Crystal & Symmetry & expt. & Method & Result \\
\hline
Ti6BSi2 & P-62m, #189 & a = 6.803, c = 3.337 Å (polycrystal, 295 K, X-ray diffraction) & DFT (PBEsol) & lattice parameter along the a axis 6.727 Å; c lattice constant 3.279 Å; calculated density 4.576 g cm⁻³; average nearest-neighbor distance 2.479 Å; mean separation ⟨d⟩ between silicon and its 9 closest neighbors 2.627 Å \\
TiSiGe & P2/c, #13 & - & DFT (PBEsol) & lattice parameter along the a axis 4.842 Å; cell length b 8.621 Å; c lattice constant 4.838 Å; calculated density 5.616 g cm⁻³; average nearest-neighbor distance 2.537 Å; angle β between the conventional lattice vectors a and c 119.5 ° \\